Simulation summary

Al<sub>3</sub>CuNi<sub>2</sub>Y<sub>3</sub> in P-62m, #189 by PBEsol → resistivity at 300 K 31.6 μΩ cm
Ta₂MoAlN₂ in P4/nmm by r2SCAN → resistivity at 300 K 24.6 μΩ cm
TiSb2 in I4/mmm by PBEsol → resistivity at 300 K 28.6 μΩ cm
CdAgCu in I4mm by PBEsol → resistivity at 300 K 4.6 μΩ cm
MoW<sub>2</sub>B<sub>2</sub> in P4/mbm, #127 by PBEsol → resistivity at 300 K 19.6 μΩ cm
PtIrW<sub>2</sub> in I4/mmm, #139 by r2SCAN → resistivity at 300 K 16.4 μΩ cm
AuPd<sub>2</sub> in I4/mmm, #139 by PBEsol → resistivity at 300 K 7.3 μΩ cm
NiZnYGe<sub>2</sub> in I-4m2, #119 by PBEsol → resistivity at 300 K 16.4 μΩ cm
Zn<sub>2</sub>ZrY in Fm-3m, #225 by PBEsol → resistivity at 300 K 71.4 μΩ cm
HfV3Ga2C2 in P3m1, on the lattice of HfV3Al2C2 by PBEsol → resistivity at 300 K 34.3 μΩ cm
MoWTa<sub>4</sub> in P4/mmm, #123 by r2SCAN → resistivity at 300 K 13.0 μΩ cm
Ti6PdIn in Pm-3 by r2SCAN → resistivity at 300 K 69.3 μΩ cm
GaTa<sub>4</sub>Si in I422, #97 by r2SCAN → resistivity at 300 K 40.8 μΩ cm
GaIn<sub>2</sub>Te<sub>3</sub> in P-3m1, #164, biaxially strained by -1% in the (0001) plane by r2SCAN → resistivity at 300 K 31.8 μΩ cm
L12 Ni3Sn in Pm-3m by PBEsol (remark: doubtful) → resistivity at 300 K 33.1 μΩ cm [expt.: Ni3Sn (P63/mmc): resistivity 6.5 μΩ cm (single crystal, 300 K, resistivity with current along c)]
Ta3HfC4 in Pmmm, on the lattice of Ta3TiC4 by r2SCAN → resistivity at 300 K 17.9 μΩ cm
BaPb3-type yttrium trialuminide by PBEsol → resistivity at 300 K 17.2 μΩ cm
AgMg<sub>2</sub>BaSi in I4mm, #107 by r2SCAN → resistivity at 300 K 22.8 μΩ cm
ScZr3N4 in Cmmm by r2SCAN → resistivity at 300 K 16.8 μΩ cm
Cu<sub>4</sub>AgRh in F-43m, #216 by r2SCAN → resistivity at 300 K 7.4 μΩ cm
GaPd<sub>2</sub>MgSr in I-4m2, #119 by PBEsol → resistivity at 300 K 12.0 μΩ cm
AlAu<sub>2</sub>Mg in P4/mmm, #123 by PBEsol → resistivity at 300 K 9.5 μΩ cm
GaMoNbTi in P4mm, #99 by PBEsol → resistivity at 300 K 27.1 μΩ cm
Rh<sub>3</sub>Zn in P-6m2, #187 by r2SCAN → resistivity at 300 K 15.4 μΩ cm